NiFeO(PO4) (Pnma): calculated and measured properties

### Volume
| source | value | notes |
|---|---|---|
| measured | 10.75 Å³/atom | diffraction |
| r2SCAN+U+rVV10 | 10.72 Å³/atom | calculated |
| r2SCAN | 10.74 Å³/atom | calculated |
| r2SCAN+U | 10.82 Å³/atom | calculated |